DFT results

When LuCoC2 (space group Amm2) is calculated with HSE12, the lowest zone-center optical phonon frequency (negative if imaginary) is 158.8 cm^-1. When WSnO4 (space group Pnna) (+2.25% biaxial strain in the (100) plane) is calculated with r2SCAN+SOC, the volume is 14.2 Å3/atom. Experimentally, unstrained WSnO4 (Pnna) has a volume of 13.65 Å³/atom (diffraction). When Li2HgBr2I2 (space group P1, #1) is calculated with GW (G0W0 from r2SCAN), the calculated lowest direct bandgap is 4.352 eV. When La3Y3Bi3Te2Se (space group Cm, #8) is calculated with SOGGA, the volume is 30.2 Å3/atom. We ran GGA-PBEsol on CrRh4 (space group I4/mmm) and found that its elastic constant C33 is 465.3 GPa, its elastic constant C44 is 192.5 GPa, its Voigt-Reuss-Hill Poisson ratio ν_VRH is 0.263, its polycrystalline longitudinal sound velocity is 6.569 km s⁻¹, its polycrystalline shear wave velocity is 3.728 km s⁻¹ and its Debye temperature ΘD from the average sound velocity is 523.7 K. When Ca2Co2Ge2C (space group C2/m) is calculated with HSE12s, the calculated bandgap energy is 0.00 eV. When Ta2WNi (space group P4/mmm, #123) is calculated with r²SCAN, the unit-cell edge length a is 3.216 angstrom, the cell length c is 6.040 angstrom, the theoretical density is 16.07 g/cc and the average nearest-neighbor distance ⟨dNN⟩ is 2.720 angstrom. We ran PET-OMat-S (machine-learned potential) on WAgPtNi (space group I-4m2, #119) and found that its elastic constant C44 is 87.87 GPa, its Voigt-Reuss-Hill Poisson ratio ν_VRH is 0.394, its polycrystalline longitudinal sound velocity is 4.279 km s⁻¹, its polycrystalline shear wave velocity is 1.787 km s⁻¹ and its Debye temperature ΘD from the average sound velocity is 245.6 K. When MgZnP (space group C2/m, #12) is calculated with PBEsol+D3(BJ), the formation enthalpy is -0.32 eV atom⁻¹. We ran SevenNet-l3i5 (machine-learned potential) on Si3Ge2C (space group Imm2, #44) (remark: doubtful: it relaxed to a cell whose proportions differ from the given one's by over 8%) and found that its formation enthalpy is 0.09 eV atom⁻¹. We ran SevenNet-0 (machine-learned potential) on Sr2GaO4 (space group I4/mmm, #139) and found that its volume is 14.0 Å3/atom. When Cu3O (space group P-31m, #162) is calculated with optB88-vdW, the N(E) within ~0.4 eV of EF is 0.264 states/eV per atom. When WPtCu (space group P4/nmm) is calculated with GGA-PBEsol, the ρλ figure of merit for basal-plane transport is 9.300 10⁻¹⁶ Ω m², the ρ0 × λ (∥ c) is 24.46 10⁻¹⁶ Ω m², the Voigt-Reuss-Hill Poisson ratio ν_VRH is 0.321, the polycrystalline longitudinal sound velocity is 4.683 km s⁻¹, the polycrystalline shear wave velocity is 2.404 km s⁻¹ and the Debye temperature ΘD from the average sound velocity is 332.6 K. We ran DFT-LDA on ZrTiN2O (space group C2/m) and found that its hole conductivity effective mass (directional harmonic mean) is 0.336 m_e. We ran HSE on BaLa2SnO6 (space group R3, #146) and found that its calculated lowest direct bandgap is 5.052 eV. When CaMgAu2Al (space group I-4m2) is calculated with r²SCAN, the unit-cell edge length a is 4.231 angstrom, the cell length c is 11.82 angstrom, the theoretical density is 7.615 g/cc and the average nearest-neighbor distance ⟨dNN⟩ is 2.771 angstrom.